First-principles data

formula & symmetry & case & theory & remark & result & experiment \\
\hline
Mg2Cu3P & P6_3/mmc & - & PET-OMat-S (machine-learned potential) & - & incompressibility 95 GPa & - \\
ordered Ta0.75Nb0.25Pt2 & Immm & - & PET-OMat-S (machine-learned potential) & - & E_form -0.73 eV atom⁻¹ & - \\
Ca2Al2O5 & Ima2 & - & r²SCAN & - & length of lattice vector a 14.37 Å; cell length b 5.404 Å; c-axis length 5.228 Å & a = 14.469 Å (powder, Rietveld refinement, on the paper's own axes) \\
Ca2Zn3Ga4Si & C222 & Al_Ga defect (site 3 of 3), 1 in every 12 substituted & PBEsol & - & mean density of states in a window of roughly ±0.4 eV centred on E_F 0.254 states/eV per atom & - \\
(110) PdTl2F6 surface & Fm-3m & 9.0 Å thick film & HSE06 & - & mean nearest-neighbour (NN) spacing 2.133 Å; geometric slab thickness excluding atomic radii 8.544 Å; shortest interatomic contact 1.896 Å & - \\
FrRb2Br3 & P-3m1 & neutral Br vacancy (next to 3 Fr and 3 Rb), 24-atom cell & LDA & doubtful: the moment doesn't fit the electron count, so bands are partly filled on this k-mesh & M_tot per cell 0.779 μB; maximum site-projected spin moment 0.023 μB & - \\
Mg2ZnO3 & Cmmm & neutral V_O defect (site 2 of 4), simulation box of 48 atoms & GW (G0W0 from r2SCAN) & - & calculated largest gap near E_F 3.899 eV; calculated energy of the lowest unoccupied state relative to the highest occupied state 3.899 eV & - \\
MoSTe & P-6m2 & neutral V_S defect, simulation box of 54 atoms & r2SCANh & doubtful: the moment doesn't fit the electron count, so bands are partly filled on this k-mesh & calculated largest gap near E_F 0.502 eV; calculated energy of the lowest unoccupied state relative to the highest occupied state 0.000 eV; M_tot per cell 2.5 μB; maximum site-projected spin moment 0.912 μB & - \\
BaAu12 & C2/m & neutral He_i defect, 26-atom cell, Au-rich growth conditions & PBEsol & - & formation energy E_f 1.87 eV & - \\
CaYS2 & R-3m & - & r2SCAN+rVV10 & - & mean density of states in a window of roughly ±0.4 eV centred on E_F 0.330 states/eV per atom & - \\
CaRuO3 & R-3c & - & HSE06 & doubtful: it includes the strain energy of another functional's geometry & E_form -1.85 eV atom⁻¹ & - \\
NaTeAsO5 & P-1 & - & MACE-MPA-0 (machine-learned potential) & - & polycrystalline shear modulus in the Voigt-Reuss-Hill approximation 20.69 GPa; aggregate Young's modulus Y (VRH) 50.71 GPa; highest Γ-point phonon frequency of the simulation cell 844.9 cm-1; ν_H 0.225; aggregate compressional wave velocity V_P 3.749 km s⁻¹; transverse wave speed c_T in a polycrystalline solid 2.232 km s⁻¹ & - \\
Ti3Bi & Pm-3n & Mg_Bi defect, 1 in every 8 substituted & SCAN & doubtful: it includes the strain energy of another functional's geometry & substitution energy E_sub 1.74 eV & - \\
D0c Pt3Al & - & Mn_Al defect, 1 in every 8 substituted & HSE06 & - & M_tot per cell 6.203 μB; maximum site-projected spin moment 4.418 μB & - \\
(100) IrSi surface & P2_1/c & 4.2 Å thick film & r²SCAN & - & WF 5.25 eV & IrSi (Pnma): work function 5.08 eV (photoemission in UHV) \\
CaYNi2As2 & P63/mmc & neutral Y-on-Ca antisite, 36-atom cell, from the pure elements & HSE06 & doubtful: it includes the strain energy of another functional's geometry & formation energy E_f -0.90 eV & - \\
CsK4CuO2Se & P4/mmm & As_O defect, 1 in every 8 substituted & SCAN+rVV10 & - & M_tot per cell 1 μB; maximum site-projected spin moment 0.243 μB & - \\
Rh7Al & Fm-3m & Pd_Rh defect (next to 2 Al and 10 Rh), 1 in every 28 substituted & r2SCAN+SOC & - & mean density of states in a window of roughly ±0.4 eV centred on E_F 0.945 states/eV per atom & - \\
HfZrCGe & P-6m2 & neutral V_Zr defect, simulation box of 32 atoms & LDA & - & mean density of states in a window of roughly ±0.4 eV centred on E_F 0.318 states/eV per atom & - \\
MoFeRhNi & I-4m2 & - & SCAN+rVV10 & doubtful: it includes the strain energy of another functional's geometry & E_form -0.11 eV atom⁻¹ & - \\
Ag3PS4 & Pmn2_1 & Cr_Ag defect (site 1 of 2), 1 in every 12 substituted & HSE06 & - & calculated largest gap near E_F 1.397 eV; calculated energy of the lowest unoccupied state relative to the highest occupied state 1.397 eV; M_tot per cell 5 μB; maximum site-projected spin moment 4.080 μB & undoped Ag3PS4 (Pmn21): optical gap 2.43 eV (at room temperature, by diffuse reflectance) \\
IrCu2Al4 & Cmmm & neutral Cu_Al defect (12-fold site), 28-atom supercell, elemental reference states & HSE06 & doubtful: it includes the strain energy of another functional's geometry & formation energy E_f 0.83 eV & - \\
BiSeO & I4/mmm & S substituting for Se, 1 in 10 & MS0 & - & calculated largest gap near E_F 0.701 eV; calculated energy of the lowest unoccupied state relative to the highest occupied state 0.701 eV & - \\
SrCa3Zn2 & P4mm & (110) surface, 10.5 Å film & r²SCAN & doubtful & mean density of states in a window of roughly ±0.2 eV centred on E_F 0.954 states/eV per atom & - \\
La2Co2B3C & P1 & - & PBEsol & - & cell volume per atom 14.2 Å^3/atom & - \\
(10-10) 2H delafossite AgAlO2 surface & - & 10.0 Å thick film & SG4 & - & calculated minimum vertical band gap 2.030 eV & - \\
wurtzite CdS & P6_3mc & - & CAM-B3LYP & - & calculated largest gap near E_F 4.859 eV; calculated energy of the lowest unoccupied state relative to the highest occupied state 4.859 eV & band gap 2.5 eV (wurtzite) \\
UPt & R-3m & - & PBEsol & - & net magnetic moment μ 0.00 μ_B/atom & UPt (CrB type, Cmcm): saturation moment per atom 0.113 μB \\
Ba4GaTaO8 & Cmmm & Rb substituting for Ba (site 1 of 2), 8.33% Rb & HISS & - & calculated largest gap near E_F 2.962 eV; calculated energy of the lowest unoccupied state relative to the highest occupied state 2.662 eV; M_tot per cell 1 μB; maximum site-projected spin moment 0.826 μB & - \\
stannite Cu2ZnGeSe4 & I-42m & P_Se defect, 1 in every 16 substituted & PBEsol & - & substitution energy E_sub 0.63 eV & - \\
(100) Ba2TbNbO6 surface & I4/m & 11.9 Å thick film & MACE-MPA-0 (machine-learned potential) & - & surface energy 0.94 J m⁻² & - \\
(010) Ga5Ge surface & Cmmm & 6.0 Å thick film & PBEsol & doubtful & mean density of states in a window of roughly ±0.2 eV centred on E_F 0.475 states/eV per atom & - \\